Within rVV10, a phosphorus-on-selenium substitution (P_Se) (site 1 of 2) in Mo2SSe2Te (P3m1) (1 out of 8) (remark: doubtful: it includes the strain energy of another functional's geometry) is found to have a substitution energy E_sub of 1.03 eV. Within GGA-PBE, a neutral Cu interstitial in Zr5CuSn3 (P63/mcm) (36-atom cell) is found to have a near-Fermi-level density of states (DOS, window half-width ≈ 0.4 eV) of 0.714 states/eV per atom. Within HSE, a neutral Te vacancy (site 3 of 6) in a sheet of ScBiSb2Te6 (20-atom cell) (remark: doubtful) is found to have an ionization potential of 4.92 eV. Within GGA-PBE, BrCsI2Pb perovskite (P4/mmm) is found to have an orientationally averaged effective hole mass (harmonic average) of 0.163 m_0. vanadium chromium chloride (VCrCl6) (R3) was studied in GGA-PBE, where its magnetization M equals 0.62 μB/atom. Within GGA-PBE, the (11-20) face of AuAg intermetallic (P-6m2) (thickness t = 7.3 Å) is found to have an E_vac − E_F of 4.69 eV. Within r2SCAN+D3(BJ)-ATM, the (110) surface of Ga2AlSb3 (C2221) (5.8 Å film) is found to have an ionization potential of 4.53 eV. Mg2Zn2S3Se (Pmm2) was studied in LDA, where its orientationally averaged effective hole mass (harmonic average) equals 0.745 m_0. Within GGA-PBEsol, N substituting for O (next to 2 Ir and 1 Ti) in TiIrO4 (Cmmm) (6.25% N) is found to have a near-Fermi-level density of states (DOS, window half-width ≈ 0.4 eV) of 0.361 states/eV per atom. Within revPBE, the (001) face of NiAl4 intermetallic (I4/m) (thickness t = 7.7 Å) (remark: doubtful: it includes the strain energy of another functional's geometry) is found to have an E_surf of 0.76 J/m^2. Within BLYP, a (110)-oriented HfPtS2Se2 surface (Imm2) (thickness t = 5.3 Å) is found to have an ionization potential of 5.31 eV. Within HSE03, a (11-20)-oriented BInNP surface (P3m1) (thickness t = 8.4 Å) is found to have a conduction band minimum below the vacuum level of 4.15 eV. A 2D sheet of 1T-stannic selenide (3 ML) was studied in PBE+D3, where its conduction band minimum below the vacuum level equals 5.29 eV. Experiment gives SnSe2 (P-3m1) an electron affinity of 5.18 eV (n-type). Within TPSS, the (110) surface of zinc-blende InSb (F-43m) (4.7 Å film) is found to have an ionization potential of 4.80 eV. In the lab, it shows an ionisation energy of 4.77 eV (single crystal, (110) face, photoelectric threshold). The (110) surface of Ba2AgSb (Fm-3m) (8.9 Å film) was studied in PBE+D3(BJ), where its ionization potential equals 2.36 eV. Within r²SCAN, Ag2Mg3Zn (P63/mmc) is found to have a ρ of 5.165 g/cm^3, an average nearest-neighbour interatomic distance of 2.704 Å, a lattice parameter a of 5.757 Å, a lattice constant c of 7.931 Å, an average bond length from Zn to its 6 closest atoms of 2.619 Å and an average bond length from Mg to its 6 closest atoms of 2.792 Å. a (11-20)-oriented w-aluminium nitride surface (thickness t = 11.0 Å) was studied in LAK, where its conduction band minimum below the vacuum level equals 2.56 eV. In the lab, AlN (P63mc) shows an electron affinity of 1.9 eV. The (001) surface of B20 CoSi (P213) (4.4 Å film) was studied in LDA, where its E_vac − E_F equals 4.85 eV. When CoSi (P213) is measured, the work function is 4.87 eV (polycrystal). A neutral indium monovacancy (V_In) (site 3 of 3) in indium aluminum oxide (In3AlO6) (R3) (calculated in a cell of 40 atoms) was studied in GGA-PBE, where its total magnetic moment per cell equals 2.999 Bohr magnetons and its largest single-site spin moment (m_max) equals 0.356 Bohr magnetons. Within GGA-PBE, the (100) face of hafnium zirconate (HfZrO4) (I-4m2) (thickness t = 8.0 Å) is found to have an ionization potential of 6.71 eV. Within GGA-PBE, the (010) face of nickel aluminum antimonide (Ni3Al2Sb2) (Cm) (thickness t = 3.9 Å) is found to have an E_vac − E_F of 4.47 eV. A neutral Au vacancy in YAuSn (P63mc) (36-atom cell) was studied in GGA-PBEsol, where its near-Fermi-level density of states (DOS, window half-width ≈ 0.4 eV) equals 0.204 states/eV per atom. Within GGA-PBEsol, a 2D sheet of InSbSe3 (remark: doubtful) is found to have a conduction band minimum below the vacuum level of 5.11 eV. O8PVY2 (I-4m2) was studied in GGA-PBEsol, where its calculated band gap equals 3.03 eV. The (010) face of indium gallium aluminum antimonide (InGaAlSb3) (Imm2) (thickness t = 6.7 Å) was studied in PBE+D3(BJ), where its calculated band gap equals 0.00 eV. A neutral zinc self-interstitial (Zn_i) in SSe5Zn6 (P3m1) (calculated in a cell of 48 atoms) was studied in GGA-PBEsol, where its largest atomic shift in the host crystal equals 0.270 Å. Within GGA-PBEsol, a (11-20)-oriented wurtzite zinc telluride surface (P63mc) (thickness t = 10.7 Å) is found to have a conduction band minimum below the vacuum level of 3.31 eV. Measurements on ZnTe (F-43m) find an electron affinity of 3.53 eV. Within GGA-PBE, a neutral indium monovacancy (V_In) (6-fold site) in Ni2In3 intermetallic (P-3m1) (calculated in a cell of 30 atoms) is found to have a near-Fermi-level density of states (DOS, window half-width ≈ 0.4 eV) of 0.403 states/eV per atom. Within GGA-PBE, a (110)-oriented bcc molybdenum surface (thickness t = 8.9 Å) is found to have a near-Fermi-level density of states (DOS, window half-width ≈ 0.2 eV) of 0.976 states/eV per atom. cadmium mercury zinc selenide (CdHg2Zn3Se6) (Cm) was studied in MACE-MPA-0 (machine-learned potential), where its polycrystalline shear modulus in the Voigt-Reuss-Hill approximation equals 16.74 GPa, its isotropic Young's modulus in the Voigt–Reuss–Hill (VRH) scheme equals 44.79 GPa, its Poisson's ratio from the Hill-averaged bulk and shear moduli equals 0.338, its polycrystalline longitudinal sound velocity equals 3.362 km s⁻¹, its polycrystalline shear wave velocity equals 1.663 km s⁻¹ and its Debye temperature from elastic wave velocities equals 185.1 K. A 2D sheet of SSeW (P-3m1) (2 ML) was studied in PBE0@PBE, where its ionization potential equals 5.13 eV. Within GGA-PBEsol, the (11-20) surface of GeSi3 (R3m) (3.9 Å film, hydrogen-capped) is found to have a conduction band minimum below the vacuum level of 2.98 eV.